Compound; Symmetry; System; Method; Result; measured
tetragonal MoSi2; -; under biaxial strain of -2% in the (110) plane; DFT (PBE); "a 3.195 angstrom; c 7.713 angstrom; volumetric mass density 6.420 g/cm³; average nearest-neighbour interatomic distance 2.558 angstrom; shortest Si–neighbor distance in the first coordination shell 2.553 angstrom; longest Si bond length in the first coordination shell 2.635 angstrom"; "unstrained MoSi2 (I4/mmm): a = 3.202 Å; unstrained MoSi2 (tetragonal, I4/mmm): density = 6.24 g/cm³ (theoretical density)"
rhombohedral perovskite LaAlO3; -; under biaxial strain of +3% in the (11-20) plane; DFT (PBEsol); "a 5.449 angstrom; c 13.44 angstrom; volumetric mass density 6.324 g/cm³; average nearest-neighbour interatomic distance 2.037 angstrom; shortest Al–neighbor distance in the first coordination shell 1.907 angstrom; longest Al bond length in the first coordination shell 1.946 angstrom"; "unstrained LaAlO3 (pseudo-cubic perovskite, R-3c): a = 3.79 Å (single crystal, pseudo-cubic lattice parameter); unstrained LaAlO3 (rhombohedral perovskite, R-3c): density = 6.51 g/cm³"
AgAl; P-6m2; uniaxial strain ε = +2.4% along [0001]; DFT (PBE); "a 2.958 angstrom; c 4.514 angstrom; volumetric mass density 6.547 g/cm³; average nearest-neighbour interatomic distance 2.830 angstrom; shortest Ag–neighbor distance in the first coordination shell 2.830 angstrom; longest Ag bond length in the first coordination shell 2.958 angstrom"; -
AgVOSe; Pmm2; -; DFT (PBEsol); "a 3.523 angstrom; b-axis length 3.714 angstrom; c 5.436 angstrom; volumetric mass density 5.925 g/cm³; average nearest-neighbour interatomic distance 2.115 angstrom"; -